DFT results

Task: estimate the r2SCAN result for Al6PAs2Sb3 [P3m1] (-0.75% isotropic strain within the (0001) plane) (remark: without LO-TO splitting).
Answer: highest phonon wavenumber at q = 0 (without LO–TO splitting) 428 cm^-1

Q: What does PBEsol give for CuPbAsO4 [P-1] (remark: without LO-TO splitting)?
A: The highest phonon wavenumber at q = 0 (without LO–TO splitting) is 788 cm^-1.

Q: What does r2SCAN give for ordered Hg0.5Zn0.5S [Pna2_1] (+1% isotropic strain within the (001) plane) (remark: without LO-TO splitting)?
A: The highest phonon wavenumber at q = 0 (without LO–TO splitting) is 319 cm^-1.

Task: estimate the PBEsol result for tetragonal GeP (remark: without LO-TO splitting).
Answer: highest phonon wavenumber at q = 0 (without LO–TO splitting) 317 cm^-1
Measurements on GeP (C2/m) find a highest zone-centre phonon of 375 cm⁻¹ (single crystal, polarised Raman).

Q: What does PBEsol give for LuLi2GaS4 [I-4] (remark: without LO-TO splitting)?
A: The highest phonon wavenumber at q = 0 (without LO–TO splitting) is 365 cm^-1.

Task: estimate the vdW-DF2 result for SrAg3Si2 [P6/mmm] (remark: without LO-TO splitting).
Answer: highest phonon wavenumber at q = 0 (without LO–TO splitting) 187 cm^-1

Task: estimate the HISS result for Zn5AgSi [P4/mmm] (remark: without LO-TO splitting).
Answer: highest phonon wavenumber at q = 0 (without LO–TO splitting) 283 cm^-1

Task: estimate the r2SCAN result for InAl5As4Sb2 [P3m1] (remark: without LO-TO splitting).
Answer: highest phonon wavenumber at q = 0 (without LO–TO splitting) 364 cm^-1

Task: estimate the HSE06 result for MgIn2Te4 [I4/m] (remark: without LO-TO splitting).
Answer: highest phonon wavenumber at q = 0 (without LO–TO splitting) 220 cm^-1

Task: estimate the r2SCAN result for InAlB2N4 [Pmm2] (remark: without LO-TO splitting).
Answer: highest phonon wavenumber at q = 0 (without LO–TO splitting) 918 cm^-1

Task: estimate the MACE-MPA-0 (machine-learned potential) result for NaDyS2 [R-3m] (+2% (11-20) biaxial strain, out-of-plane dimension fixed) (remark: without LO-TO splitting).
Answer: highest phonon wavenumber at q = 0 (without LO–TO splitting) 256 cm^-1

Task: estimate the PBEsol result for Rb2AuCuSe2 [C2/m] (remark: without LO-TO splitting).
Answer: highest phonon wavenumber at q = 0 (without LO–TO splitting) 316 cm^-1

Task: estimate the PBEsol result for Au3Zn [P6_3/mmc] (remark: without LO-TO splitting).
Answer: highest phonon wavenumber at q = 0 (without LO–TO splitting) 166 cm^-1

Task: estimate the PBEsol result for NiAs-type BaO [P63/mmc] (-3% biaxial strain in the (11-20) plane, other dimensions held) (remark: without LO-TO splitting).
Answer: highest phonon wavenumber at q = 0 (without LO–TO splitting) 458 cm^-1
When unstrained BaO (Fm-3m) is measured, the highest zone-centre phonon is 146 cm⁻¹ (infrared TO mode).

Task: estimate the r2SCAN result for ordered AlP0.6As0.4 [Imm2] (remark: without LO-TO splitting).
Answer: highest phonon wavenumber at q = 0 (without LO–TO splitting) 447 cm^-1

Task: estimate the PBEsol result for Ga3AlB3N7 [R3m] (at 12 GPa) (remark: without LO-TO splitting).
Answer: highest phonon wavenumber at q = 0 (without LO–TO splitting) 1241 cm^-1